Simulation summary

With r²SCAN, we obtain for CaSc5O3 in P-3m1 a formation energy per atom of -2.00 eV/atom.
With r²SCAN, we obtain for B2 O7 Sr2 Zn2 in No. 174 a formation energy per atom of -2.54 eV/atom.
Calculations on Ba1 Eu2 O5 Pt1 in No. 127 with r²SCAN yield a formation energy per atom of -2.58 eV/atom.
With r²SCAN, we obtain for Au2 Hf1 In1 in No. 225 a formation energy per atom of -0.44 eV/atom.
Calculations on Cs10Cu9Br6Cl14 in Immm with r²SCAN yield a formation energy per atom of -1.42 eV/atom.
With r²SCAN, we obtain for Si1 Tc1 Ti1 in No. 189 a formation energy per atom of -0.90 eV/atom.
With r2SCAN+rVV10, we obtain for Ca(HSO₄)₂·H₂O in No. 15 a formation energy per atom of -1.63 eV/atom.
With GGA-PBE, we obtain for NaInTe2 in R-3m a formation energy per atom of -0.53 eV/atom.
Calculations on Co1 La2 O6 Re1 in No. 225 with r²SCAN yield a formation energy per atom of -2.48 eV/atom.
Calculations on In1 S1 Se1 Tl1 in No. 186 with r2SCAN+rVV10 yield a formation energy per atom of -0.67 eV/atom.
Calculations on SrAgAs in P63/mmc with GGA-PBEsol yield a formation energy per atom of -0.81 eV/atom.
Calculations on Co2 Sc1 Si2 in No. 57 with r²SCAN yield a formation energy per atom of -0.64 eV/atom.
Calculations on Ce1 Co1 In4 Mg1 in No. 123 with r²SCAN yield a formation energy per atom of -0.28 eV/atom.
With r²SCAN, we obtain for Rh3 Se4 in No. 12 a formation energy per atom of -0.46 eV/atom.
With r²SCAN, we obtain for Cd3 Cl2 O2 in No. 14 a formation energy per atom of -1.31 eV/atom.
Calculations on Hg2 I1 O1 in No. 15 with r²SCAN yield a formation energy per atom of -0.36 eV/atom.
With r²SCAN, we obtain for Cu1 Os2 Ti4 V1 in No. 123 a formation energy per atom of -0.46 eV/atom.
Calculations on B2 C2 Mg1 in No. 58 with r²SCAN yield a formation energy per atom of -0.22 eV/atom.
Experimentally, BaCl2 (Pnma) has a formation enthalpy of -205.6 kcal/mol (298 K). With r2SCAN0, we obtain for orthorhombic BaCl2 in Pnma a formation energy per atom of -3.02 eV/atom.
Calculations on Mo3 Si2 V3 in No. 155 with r²SCAN yield a formation energy per atom of -0.52 eV/atom.
Calculations on Al1 Be3 Nb2 in No. 166 with r²SCAN yield a formation energy per atom of -0.30 eV/atom.
Calculations on Li10Fe5Cr7O26 in P1 with r2SCAN+U yield a formation energy per atom of -2.07 eV/atom.
Calculations on Ag1 As1 Fe2 O6 in No. 5 with GGA-PBE yield a formation energy per atom of -1.05 eV/atom.
With r²SCAN, we obtain for Li2 Mn1 Ni1 O4 in No. 74 a formation energy per atom of -1.95 eV/atom.
With r²SCAN, we obtain for Be2 F8 K1 Li1 Na2 in No. 147 a formation energy per atom of -3.29 eV/atom.
With r2SCAN+D4, we obtain for (C₄H₆O₂)(Br₂) in No. 2 a formation energy per atom of -0.32 eV/atom.
With r2SCAN+D4, we obtain for LiOH·3H₂O in No. 6 a formation energy per atom of -1.21 eV/atom.
With r²SCAN, we obtain for BaSrNb2O6 in P4/mmm a formation energy per atom of -3.10 eV/atom.
In the lab, YAl2 (Fd-3m) shows a formation enthalpy of -160 kJ/mol (give or take 0.026, at 298 K, by high-temperature Calvet calorimetry). With r²SCAN, we obtain for C15 yttrium dialuminide a formation energy per atom of -0.58 eV/atom.
Calculations on H4 Mg2 Ni3 O10 in No. 1 (non-spin-polarized) with r²SCAN yield a formation energy per atom of -1.37 eV/atom.
Calculations on cobalt(III) oxyhydroxide in No. 36 with r2SCAN+U+rVV10 yield a formation energy per atom of -1.15 eV/atom.
With r2SCAN+rVV10, we obtain for Ca1 Cl2 Hf3 Se6 in No. 166 a formation energy per atom of -1.83 eV/atom.